* KTaO3 (space group Pm-3m), temperature: 300: hybrid DFT (HSE06) largest principal value of the lattice thermal conductivity tensor at 300 K (HSE06, phonon BTE) 6.57 W/m·K, mean phonon thermal conductivity κph at 300 K for isotopically pure material (Boltzmann transport, HSE06) 6.60 W/m·K, 4ph share of the total scattering rate of heat-carrying phonons at 300 K (HSE06 phonon BTE) 31.9 %, mean free path above which phonons carry half of the heat at 300 K (Boltzmann transport, HSE06) 3.5 nm, 300 K lattice thermal conductivity (LTC) along a from the Peierls–Boltzmann equation using HSE06 6.57 W/m·K, bb component of the lattice thermal conductivity tensor at 300 K (BTE with HSE06 force constants) 6.57 W/m·K; vs lab value: thermal conductivity = 13.1 W/(m K) (300 K)
* Mg₁₂SeS₂₂ (space group P3), temperature: 300: hybrid DFT (HSE06) largest principal value of the lattice thermal conductivity tensor at 300 K (HSE06, phonon BTE) 2.47 W/m·K, mean phonon thermal conductivity κph at 300 K for isotopically pure material (Boltzmann transport, HSE06) 2.33 W/m·K, 4ph share of the total scattering rate of heat-carrying phonons at 300 K (HSE06 phonon BTE) 11.0 %, mean free path above which phonons carry half of the heat at 300 K (Boltzmann transport, HSE06) 13.5 nm, 300 K lattice thermal conductivity (LTC) along a from the Peierls–Boltzmann equation using HSE06 2.47 W/m·K, bb component of the lattice thermal conductivity tensor at 300 K (BTE with HSE06 force constants) 2.47 W/m·K
* weberite-type Y₃TaO₇ (space group C222₁): hybrid DFT (HSE06) largest principal value of the lattice thermal conductivity tensor at 300 K (HSE06, phonon BTE) 3.60 W/m·K
* BaNiO₃ (space group Pnma), temperature: 300: hybrid DFT (HSE06) largest principal value of the lattice thermal conductivity tensor at 300 K (HSE06, phonon BTE) 38.37 W/m·K, mean phonon thermal conductivity κph at 300 K for isotopically pure material (Boltzmann transport, HSE06) 16.31 W/m·K, 4ph share of the total scattering rate of heat-carrying phonons at 300 K (HSE06 phonon BTE) 8.2 %, mean free path above which phonons carry half of the heat at 300 K (Boltzmann transport, HSE06) 18.2 nm, 300 K lattice thermal conductivity (LTC) along a from the Peierls–Boltzmann equation using HSE06 38.37 W/m·K, bb component of the lattice thermal conductivity tensor at 300 K (BTE with HSE06 force constants) 2.72 W/m·K
* GaGeCN (space group R3m), temperature: 300, grain: 20: hybrid DFT (HSE06) largest principal value of the lattice thermal conductivity tensor at 300 K (HSE06, phonon BTE) 161.37 W/m·K, mean phonon thermal conductivity κph at 300 K for isotopically pure material (Boltzmann transport, HSE06) 237.02 W/m·K, 4ph share of the total scattering rate of heat-carrying phonons at 300 K (HSE06 phonon BTE) 2.7 %, mean free path above which phonons carry half of the heat at 300 K (Boltzmann transport, HSE06) 254.2 nm, 300 K lattice thermal conductivity (LTC) along a from the Peierls–Boltzmann equation using HSE06 161.37 W/m·K, bb component of the lattice thermal conductivity tensor at 300 K (BTE with HSE06 force constants) 161.37 W/m·K
* 4H-AlN (space group P63mc): hybrid DFT (HSE06) largest principal value of the lattice thermal conductivity tensor at 300 K (HSE06, phonon BTE) 258.24 W/m·K
* BaAs₂O₆ (space group P6₃/mcm), temperature: 300: hybrid DFT (HSE06) largest principal value of the lattice thermal conductivity tensor at 300 K (HSE06, phonon BTE) 16.70 W/m·K, mean phonon thermal conductivity κph at 300 K for isotopically pure material (Boltzmann transport, HSE06) 13.29 W/m·K, 4ph share of the total scattering rate of heat-carrying phonons at 300 K (HSE06 phonon BTE) 3.5 %, mean free path above which phonons carry half of the heat at 300 K (Boltzmann transport, HSE06) 30.0 nm, 300 K lattice thermal conductivity (LTC) along a from the Peierls–Boltzmann equation using HSE06 16.70 W/m·K, bb component of the lattice thermal conductivity tensor at 300 K (BTE with HSE06 force constants) 16.70 W/m·K
* HfV(BO₃)₂ (space group R3̄), temperature: 300, grain: 50: hybrid DFT (HSE06) (remark: without scattering by spins) largest principal value of the lattice thermal conductivity tensor at 300 K (HSE06, phonon BTE) 12.49 W/m·K, mean phonon thermal conductivity κph at 300 K for isotopically pure material (Boltzmann transport, HSE06) 11.76 W/m·K, 300 K lattice thermal conductivity (LTC) along a from the Peierls–Boltzmann equation using HSE06 12.49 W/m·K, bb component of the lattice thermal conductivity tensor at 300 K (BTE with HSE06 force constants) 12.49 W/m·K, c-axis κl at T = 300 K obtained by solving the BTE at the HSE06 level 9.76 W/m·K
* TlBaLaSc₂Se₂S₄ (space group Cc): hybrid DFT (HSE06) largest principal value of the lattice thermal conductivity tensor at 300 K (HSE06, phonon BTE) 0.92 W/m·K
* β-Sr₂SiO₄ (space group P2₁/c), temperature: 300: hybrid DFT (HSE06) largest principal value of the lattice thermal conductivity tensor at 300 K (HSE06, phonon BTE) 2.11 W/m·K, mean phonon thermal conductivity κph at 300 K for isotopically pure material (Boltzmann transport, HSE06) 1.72 W/m·K, 4ph share of the total scattering rate of heat-carrying phonons at 300 K (HSE06 phonon BTE) 11.0 %, mean free path above which phonons carry half of the heat at 300 K (Boltzmann transport, HSE06) 13.0 nm, 300 K lattice thermal conductivity (LTC) along a from the Peierls–Boltzmann equation using HSE06 1.58 W/m·K, bb component of the lattice thermal conductivity tensor at 300 K (BTE with HSE06 force constants) 2.11 W/m·K
* Ag₆Cd₃Sb₄Se₉S₃ (space group R3), temperature: 300: hybrid DFT (HSE06) largest principal value of the lattice thermal conductivity tensor at 300 K (HSE06, phonon BTE) 0.55 W/m·K, mean phonon thermal conductivity κph at 300 K for isotopically pure material (Boltzmann transport, HSE06) 0.55 W/m·K, 4ph share of the total scattering rate of heat-carrying phonons at 300 K (HSE06 phonon BTE) 28.5 %, mean free path above which phonons carry half of the heat at 300 K (Boltzmann transport, HSE06) 50.0 nm, 300 K lattice thermal conductivity (LTC) along a from the Peierls–Boltzmann equation using HSE06 0.55 W/m·K, bb component of the lattice thermal conductivity tensor at 300 K (BTE with HSE06 force constants) 0.55 W/m·K
* wurtzite ZnO (space group P63mc), temperature: 300: hybrid DFT (HSE06) largest principal value of the lattice thermal conductivity tensor at 300 K (HSE06, phonon BTE) 58.54 W/m·K, mean phonon thermal conductivity κph at 300 K for isotopically pure material (Boltzmann transport, HSE06) 62.91 W/m·K, 4ph share of the total scattering rate of heat-carrying phonons at 300 K (HSE06 phonon BTE) 11.9 %, mean free path above which phonons carry half of the heat at 300 K (Boltzmann transport, HSE06) 190.4 nm, 300 K lattice thermal conductivity (LTC) along a from the Peierls–Boltzmann equation using HSE06 55.81 W/m·K, bb component of the lattice thermal conductivity tensor at 300 K (BTE with HSE06 force constants) 55.81 W/m·K; vs lab value: thermal conductivity = 60 W/(m K) (wurtzite, in the basal plane)
* Ag₂RhIrS₄ (space group P3̄m1), temperature: 300: hybrid DFT (HSE06) largest principal value of the lattice thermal conductivity tensor at 300 K (HSE06, phonon BTE) 32.23 W/m·K, mean phonon thermal conductivity κph at 300 K for isotopically pure material (Boltzmann transport, HSE06) 28.75 W/m·K, 4ph share of the total scattering rate of heat-carrying phonons at 300 K (HSE06 phonon BTE) 19.9 %, mean free path above which phonons carry half of the heat at 300 K (Boltzmann transport, HSE06) 80.1 nm, 300 K lattice thermal conductivity (LTC) along a from the Peierls–Boltzmann equation using HSE06 32.23 W/m·K, bb component of the lattice thermal conductivity tensor at 300 K (BTE with HSE06 force constants) 32.23 W/m·K
* MgS (space group P6₃/mmc): hybrid DFT (HSE06) largest principal value of the lattice thermal conductivity tensor at 300 K (HSE06, phonon BTE) 24.20 W/m·K
* ZnAlON (space group P3m1), temperature: 300, grain: 20: hybrid DFT (HSE06) largest principal value of the lattice thermal conductivity tensor at 300 K (HSE06, phonon BTE) 66.01 W/m·K, mean phonon thermal conductivity κph at 300 K for isotopically pure material (Boltzmann transport, HSE06) 64.92 W/m·K, 4ph share of the total scattering rate of heat-carrying phonons at 300 K (HSE06 phonon BTE) 5.4 %, mean free path above which phonons carry half of the heat at 300 K (Boltzmann transport, HSE06) 182.0 nm, 300 K lattice thermal conductivity (LTC) along a from the Peierls–Boltzmann equation using HSE06 66.01 W/m·K, bb component of the lattice thermal conductivity tensor at 300 K (BTE with HSE06 force constants) 66.01 W/m·K
* chalcopyrite BeSiN₂, temperature: 300: hybrid DFT (HSE06) largest principal value of the lattice thermal conductivity tensor at 300 K (HSE06, phonon BTE) 216.71 W/m·K, mean phonon thermal conductivity κph at 300 K for isotopically pure material (Boltzmann transport, HSE06) 198.40 W/m·K, 4ph share of the total scattering rate of heat-carrying phonons at 300 K (HSE06 phonon BTE) 2.0 %, mean free path above which phonons carry half of the heat at 300 K (Boltzmann transport, HSE06) 187.0 nm, 300 K lattice thermal conductivity (LTC) along a from the Peierls–Boltzmann equation using HSE06 175.97 W/m·K, bb component of the lattice thermal conductivity tensor at 300 K (BTE with HSE06 force constants) 175.97 W/m·K
* VOF (space group I4/m), temperature: 300: hybrid DFT (HSE06) (remark: without scattering by spins, k-mesh untested) largest principal value of the lattice thermal conductivity tensor at 300 K (HSE06, phonon BTE) 25.05 W/m·K, mean phonon thermal conductivity κph at 300 K for isotopically pure material (Boltzmann transport, HSE06) 13.19 W/m·K, 300 K lattice thermal conductivity (LTC) along a from the Peierls–Boltzmann equation using HSE06 7.25 W/m·K, bb component of the lattice thermal conductivity tensor at 300 K (BTE with HSE06 force constants) 7.25 W/m·K, c-axis κl at T = 300 K obtained by solving the BTE at the HSE06 level 25.05 W/m·K
* FrNb₃O₈ (space group P2₁/m), temperature: 300: hybrid DFT (HSE06) largest principal value of the lattice thermal conductivity tensor at 300 K (HSE06, phonon BTE) 1.22 W/m·K, mean phonon thermal conductivity κph at 300 K for isotopically pure material (Boltzmann transport, HSE06) 0.89 W/m·K, 4ph share of the total scattering rate of heat-carrying phonons at 300 K (HSE06 phonon BTE) 18.8 %, mean free path above which phonons carry half of the heat at 300 K (Boltzmann transport, HSE06) 1.9 nm, 300 K lattice thermal conductivity (LTC) along a from the Peierls–Boltzmann equation using HSE06 0.39 W/m·K, bb component of the lattice thermal conductivity tensor at 300 K (BTE with HSE06 force constants) 1.05 W/m·K
* BeB₂O₄ (space group R3̄), temperature: 300: hybrid DFT (HSE06) largest principal value of the lattice thermal conductivity tensor at 300 K (HSE06, phonon BTE) 132.98 W/m·K, mean phonon thermal conductivity κph at 300 K for isotopically pure material (Boltzmann transport, HSE06) 101.90 W/m·K, 4ph share of the total scattering rate of heat-carrying phonons at 300 K (HSE06 phonon BTE) 2.0 %, mean free path above which phonons carry half of the heat at 300 K (Boltzmann transport, HSE06) 309.8 nm, 300 K lattice thermal conductivity (LTC) along a from the Peierls–Boltzmann equation using HSE06 83.62 W/m·K, bb component of the lattice thermal conductivity tensor at 300 K (BTE with HSE06 force constants) 83.62 W/m·K
* MoO₃ (space group I4/m), temperature: 300: hybrid DFT (HSE06) largest principal value of the lattice thermal conductivity tensor at 300 K (HSE06, phonon BTE) 6.80 W/m·K, mean phonon thermal conductivity κph at 300 K for isotopically pure material (Boltzmann transport, HSE06) 3.58 W/m·K, 4ph share of the total scattering rate of heat-carrying phonons at 300 K (HSE06 phonon BTE) 13.6 %, mean free path above which phonons carry half of the heat at 300 K (Boltzmann transport, HSE06) 9.2 nm, 300 K lattice thermal conductivity (LTC) along a from the Peierls–Boltzmann equation using HSE06 1.92 W/m·K, bb component of the lattice thermal conductivity tensor at 300 K (BTE with HSE06 force constants) 1.92 W/m·K
* SnWMo₂O₈ (space group C2/m): hybrid DFT (HSE06) largest principal value of the lattice thermal conductivity tensor at 300 K (HSE06, phonon BTE) 27.19 W/m·K
* Cd₂SeS (space group I4̄2d), temperature: 300: hybrid DFT (HSE06) largest principal value of the lattice thermal conductivity tensor at 300 K (HSE06, phonon BTE) 10.79 W/m·K, mean phonon thermal conductivity κph at 300 K for isotopically pure material (Boltzmann transport, HSE06) 10.88 W/m·K, 4ph share of the total scattering rate of heat-carrying phonons at 300 K (HSE06 phonon BTE) 33.5 %, mean free path above which phonons carry half of the heat at 300 K (Boltzmann transport, HSE06) 324.1 nm, 300 K lattice thermal conductivity (LTC) along a from the Peierls–Boltzmann equation using HSE06 10.54 W/m·K, bb component of the lattice thermal conductivity tensor at 300 K (BTE with HSE06 force constants) 10.54 W/m·K
* ZnBeGeSiN₄ (space group I4̄), temperature: 300: hybrid DFT (HSE06) largest principal value of the lattice thermal conductivity tensor at 300 K (HSE06, phonon BTE) 61.93 W/m·K, mean phonon thermal conductivity κph at 300 K for isotopically pure material (Boltzmann transport, HSE06) 61.61 W/m·K, 4ph share of the total scattering rate of heat-carrying phonons at 300 K (HSE06 phonon BTE) 2.0 %, mean free path above which phonons carry half of the heat at 300 K (Boltzmann transport, HSE06) 319.0 nm, 300 K lattice thermal conductivity (LTC) along a from the Peierls–Boltzmann equation using HSE06 52.13 W/m·K, bb component of the lattice thermal conductivity tensor at 300 K (BTE with HSE06 force constants) 52.13 W/m·K
* Na2Cd3SnO6 (space group Fddd), temperature: 300: hybrid DFT (HSE06) largest principal value of the lattice thermal conductivity tensor at 300 K (HSE06, phonon BTE) 2.08 W/m·K, mean phonon thermal conductivity κph at 300 K for isotopically pure material (Boltzmann transport, HSE06) 1.81 W/m·K, 4ph share of the total scattering rate of heat-carrying phonons at 300 K (HSE06 phonon BTE) 20.7 %, mean free path above which phonons carry half of the heat at 300 K (Boltzmann transport, HSE06) 6.6 nm, 300 K lattice thermal conductivity (LTC) along a from the Peierls–Boltzmann equation using HSE06 2.08 W/m·K, bb component of the lattice thermal conductivity tensor at 300 K (BTE with HSE06 force constants) 1.86 W/m·K